Calculated properties

- Ba2Pt4ZnGa3 (P-4m2, tetragonal): r2SCAN calculated band gap 0.00 eV
- GeO (Pca2_1, orthorhombic): GW (G0W0 from r²SCAN) calculated band gap 3.33 eV
- NaEuAs2O7 (C2, monoclinic): HSE06 calculated band gap 3.85 eV
- Sm3Tb5N8 (R-3m): r2SCAN (remark: 4f levels left out) calculated band gap 0.25 eV
- Zr5TiN6 (C2/m, monoclinic): HSE06 calculated band gap 0.00 eV
- YbCd2Sb2 (P-3m1, trigonal): HSE06 calculated band gap 0.47 eV
- BaPd(IO3)4 (P1, triclinic): HSE06 calculated band gap 3.86 eV [experimental value: band gap = 1.97 eV (UV-vis diffuse reflectance)]
- spinel MgFe2O4: HSE06 calculated band gap 2.93 eV
- MgCd3(CO3)4 (R-3, rhombohedral): HSE06 calculated band gap 5.02 eV
- BaTa2O3(AsO4)2 (R-3m): HSE06 calculated band gap 4.42 eV
- BaScF6 (R-3m): HSE06 calculated band gap 0.00 eV
- BaPbGeO4 (P2_12_12_1, orthorhombic): HSE06 calculated band gap 4.73 eV